Calculated properties

[PBE+D3(BJ)] CdS in P6_3/mmc: volume = 20 Å³ per atom; vs observed: CdS (F-43m): volume = 24.81 Å³/atom (diffraction)